First-principles data

Within r2SCAN+U+rVV10, Cu5FeGa4Rh2O13 (space group P-6m2, no. 187) is found to have a volume of 11.1 Å³/atom.
Within r2SCAN+rVV10, InBi2Te (space group P-3m1, no. 164) is found to have a bulk modulus of 26 GPa.
Within r2SCAN+U, MnRu2O6 (space group P-31m, no. 162) is found to have a maximum local magnetic moment of 3.83 μ_B, a Js of 0.12 T and a Fermi-level spin polarization magnitude of 100 %.
Within r2SCAN+U, Co2FeSbO6 (space group Pna21, no. 33) is found to have a maximum local magnetic moment of 3.87 μ_B, a Js of 0.00 T and a ferromagnetic stabilization energy relative to the lowest competing magnetic order of -49 meV per magnetic atom.
CuPt2ScO6 (space group P-1, no. 2) was studied in r2SCAN, where its crystal density equals 8.80 g/cm^3, its signed distance to the hull of all other phases (positive above) equals 58 meV atom⁻¹ and its cohesive energy (E_coh) equals 5.07 eV/atom.
Mn5BeB2 (space group I4/mcm, no. 140) (double counting: fixed, bands: r2scan, kelvin: 600) was studied in r2SCAN+DMFT at 600 K with a fixed double counting, paramagnetic, where its energy gap from paramagnetic DMFT equals 0.0 eV and its largest DMFT instantaneous on-site magnetic moment (z component) equals 2.19 μ_B.
Within r2SCAN+rVV10, TeSeO (space group P-1, no. 2) is found to have a calculated direct gap Eg^dir of 0.72 eV.
LiGaP4O12 (space group Pbcn, no. 60) was studied in r2SCAN+rVV10, where its magnetization M equals 0.00 μB per atom.
Mn2TiGa (space group Fm-3m, no. 225) was studied in r2SCAN, where its E_f equals -0.27 eV/atom.
Within r2SCAN, CaMgCoSnS4 (space group P21/m, no. 11) is found to have a maximum local magnetic moment of 2.32 μ_B, a Js of 0.00 T and a ferromagnetic stabilization energy relative to the lowest competing magnetic order of -53 meV per magnetic atom.
Within r2SCAN+U, K2Mn7Fe4O20(OH)2 (space group P-1) is found to have a crystal density of 4.58 g/cm^3 and a signed distance to the hull of all other phases (positive above) of 16 meV atom⁻¹.
Within r2SCAN, K4Mg2OsTaO6F6 (space group P4/mmm, no. 123) is found to have a maximum local magnetic moment of 1.17 μ_B and a Js of 0.00 T.
FeInSn2 (space group P-3m1, no. 164) (nonmagnetic calculation) was studied in r2SCAN, where its crystal density equals 7.89 g/cm^3, its cohesive energy (E_coh) equals 3.13 eV/atom and its density of states at the Fermi level equals 0.77 per eV per atom.
Na2W4O13 (space group P-1, no. 2) was studied in G₀W₀@r2SCAN (with r2SCAN's spin-orbit coupling added), where its calculated minimum direct band gap (G0W0+SOC) equals 4.86 eV and its calculated offset of the smallest direct gap above the band gap in G0W0 with SOC equals 0.02 eV.
Within r2SCAN+rVV10, Ca3Pm3Tl2ON (space group P4mm) is found to have a volume of 23.5 Å³/atom.
Within r2SCANh, Ba3Sm4O9 (space group R3, no. 146) is found to have a volume of 18.1 Å³/atom.
Within r2SCAN, MnNiAl2 (space group P4/mmm) is found to have a volume of 12.8 Å³/atom.
Within r2SCAN, Ni13Pt2 (space group P-1, no. 2) is found to have a maximum local magnetic moment of 0.92 μ_B, a Js of 0.70 T, a Fermi-level spin polarization magnitude of 69 % and a ferromagnetic stabilization energy relative to the lowest competing magnetic order of 126 meV per magnetic atom.
Cu3ZrO5 (space group P-1) was studied in r2SCAN, where its calculated direct gap Eg^dir equals 1.04 eV.
Within r2SCAN, KPF6 (space group R-3, no. 148) is found to have a volume of 12.9 Å³/atom. As measured, KPF6 (Pa-3) has a volume of 14.32 Å³/atom (diffraction).
CsSr4YAs4 (space group P63/mmc, no. 194) was studied in r2SCAN, where its crystal density equals 3.94 g/cm^3, its signed distance to the hull of all other phases (positive above) equals 296 meV atom⁻¹ and its cohesive energy (E_coh) equals 3.39 eV/atom.
Within HSE06, W9O3N13 (space group Cm, no. 8) is found to have a B (HSE06) of 264 GPa, a shear modulus (HSE06) of 168 GPa, a modulus of elasticity (HSE06) of 417 GPa and an acoustic impedance of 76.9 MRayl.
Within r2SCAN+U, Y15Fe4ScTa4O40 (space group Pm, no. 6) is found to have a volume of 13.0 Å³/atom.
Within r2SCAN, PdPtZn2 (space group P4/mmm, no. 123) (remark: the crystal is unstable) is found to have a ΔE for loss of Zn as a solid of 0.99 eV per Zn atom.